- TiSnO3 in P-31c: HSE06 theoretical least direct gap 2.60 eV, theoretical band gap with spin-orbit coupling 2.11 eV [measured: TiSnO3 (R-3): band gap 1.82 eV (powder, diffuse reflectance)]
- MgGaCrO4 in P4122: r2SCAN+U theoretical band gap 3.47 eV
- NbTiO$_{2}$ in R$\bar{3}$m, no. 166: r2SCAN+U largest atomic moment 0.29 μB, magnetisation 0.10 T, size of the spin polarisation at Fermi level 6 %, lead of parallel spins over the best other order 13 meV per magnetic atom
- Pb2PoTe in I41/amd: r2SCAN+rVV10 bulk modulus 43 GPa